formula & symmetry & case & measured & theory & result \\
\hline
Y3TaO7 & C2221 & - & - & r²SCAN & formation energy -3.71 eV/atom \\
ScZr2N3 & I4/mmm, no. 139 & spin-orbit: if heavy & - & phonons alone in r²SCAN, at 300 K & ρph(300 K) from r2SCAN with any SOC correction 13.96 μΩ-cm; electronic mean free path ℓ at room temperature from r²SCAN, with any spin–orbit coupling correction included 7.4 nm \\
RhAsSe & Pbca, no. 61 & - & RhAsSe (pyrite type, Pa-3): density 8.16 g/cm³ (298 K, X-ray density) & r²SCAN+rVV10 & calculated density 7.98 g/cm³; decomposition energy (negative if stable) 25 meV per atom; cohesive energy 4.53 eV/atom \\
BaAgP3 & P212121 & - & - & r²SCAN & K0 48 GPa \\
CuSbTeSe & P3m1 & - & - & r²SCAN with independent particles and HSE06's gap, at long wavelengths & Δn(ω→0) in the IPA 0.872; static refractive index in the independent-particle approximation 4.82 \\
1T-molybdenum disulfide & - & - & MoS2 (R3m): volume 17.68 Å³/atom (diffraction) & r²SCAN+rVV10 & mean atomic volume 17.9 A^3/atom \\
HgSnAs2 & I-42d & - & - & r²SCAN+rVV10 & calculated Eg 0.00 eV \\
Pb2Cu3InO7 & Pmmm, no. 47 & - & - & r²SCAN & largest site-resolved magnetic moment 0.32 μ_B; spontaneous magnetization 0.00 T; abs(P(EF)) 0.00 %; min(E_non-FM) − EFM -11 meV per magnetic atom \\
HfTiCuGa2Al3 & Pmm2 & spin-orbit: if heavy & - & the bands' velocities (r²SCAN, with PBEsol's spin-orbit correction) & r2SCAN plasma energy including any spin-orbit correction 4.94 eV \\
Sr2Ru2O7 & Cmc21, no. 36 & - & - & derived from displacements and Berry phases for the dielectric response (r²SCAN) & mean infrared-active phonon frequency 64 cm⁻¹ \\
boron oxyfluoride & Pca21, no. 29 & - & - & r²SCAN & calculated Eg 9.88 eV \\
orthorhombic BaSi2 & Pnma & - & - & DD-r²SCANH with spin-orbit coupling & bandgap difference (lowest direct − fundamental, DD-r2SCANH) 0.14 eV \\